Calculated properties

HSEsol+SOC predicts that AlCo$_{2}$Ge$_{2}$ in P$\bar{3}$m1, #164 ((0001) biaxial strain, ε = +2%) has a mean atomic volume of 13 Å^3/atom. GGA-PBEsol gives MoZnAl2 in I-4m2 an elastic stiffness constant C$_{33}$ of 296.6 GPa, an elastic stiffness constant C$_{44}$ of 109.5 GPa, a VRH Poisson's ratio of 0.212, a longitudinal wave velocity of the polycrystalline aggregate of 6.865 km s⁻¹, a polycrystalline transverse sound velocity of 4.152 km s⁻¹ and an elastic Debye temperature θ$_{D}$ of 562.0 K. SevenNet-0+D3(BJ) (machine-learned potential) gives Sr6SnSiNF in F-43m a longitudinal wave velocity of the polycrystalline aggregate of 3.704 km s⁻¹, a polycrystalline transverse sound velocity of 2.058 km s⁻¹ and an elastic Debye temperature θ$_{D}$ of 227.0 K. PBEsol+DMFT predicts that Fe$_{3}$Co$_{2}$ in C2/m, #12 ((001) biaxial strain, ε = +2.4%) has a computed VBM–CBM gap of 0.0 eV. r²SCAN predicts that ordered Ge$_{0.625}$Si$_{0.375}$ in Pm, #6 (+3.6% biaxial strain parallel to (001), zero out-of-plane strain) (remark: without LO-TO splitting) has a highest-frequency Γ mode without LO–TO splitting of 387 cm^-1. rev-vdW-DF2 gives AuNb$_{3}$ in Cmmm, #65 a mean atomic volume of 18 Å^3/atom. Measurements on AuNb3 (Pm-3n) find a volume of 17.73 Å³/atom (diffraction). PET-MAD-S 1.6 (machine-learned potential) predicts that ZrSi$_{7}$ in Fm$\bar{3}$m, #225 has a heat of formation of 0.3 eV per atom. GGA-PBEsol gives CdNa$_{2}$SiS$_{2}$Se$_{2}$ in Fmm2, #42 a heat of formation of -0.8 eV per atom.